Task: estimate the the Bethe-Salpeter equation (on r²SCAN's bands) result for hexagonal delafossite ScCuO2.
Answer: lowest singlet exciton binding energy from the Bethe–Salpeter equation 0.333 eV, first bright exciton energy above S_1 0.000 meV, energy difference ΔE between the first non-dark singlet state and the lowest singlet state 0.000 meV, total oscillator strength density of the lowest-lying bright exciton 5.09 per nm³ and oscillator strength f of the lowest-energy bright exciton, maximized over light polarization 7.6 per nm³
As measured, ScCuO2 (R-3m) has an exciton binding of 0.38 eV (the top of a reported range from 0.3 eV).

Q: What does DFT (PBEsol) give for tetragonal Nb2TaN4 in P4/mmm, tetragonal?
A: The B_0 is 325 GPa.

Q: What does r2SCAN meta-GGA give for hexagonal V2SiAs in P-6m2, hexagonal?
A: The E_form is -0.40 eV atom⁻¹.

Task: estimate the Boltzmann equation in PET-MAD, on a structure that the potential relaxed and DFT didn't result for ZnO in P42/mnm (temperature: 300).
Answer: κ_C/(κ_P + κ_C) at 300 K (phonon BTE, ML potential) 1.00 %, four-phonon scattering rate normalized to the total rate for heat-carrying phonons at 300 K (BTE with MLP force constants) 12.0 %, thermal-conductivity-weighted median phonon mean free path at 300 K from the BTE with a machine-learning interatomic potential 106.4 nm, phonon thermal conductivity along a at 300 K from the BTE with MLIP force constants 26.05 W/m-K, MLIP-based phonon thermal conductivity in the b direction at 300 K from Boltzmann transport theory 26.05 W/m-K and κ_L along c at 300 K (MLIP-BTE) 33.30 W/m-K
In experiments on ZnO (P63mc), the thermal conductivity is 42 W/(m K) (in the basal plane, 295 K, time-domain thermoreflectance) and the thermal conductivity is 54 W/(m K) (single crystal, along c, 300 K).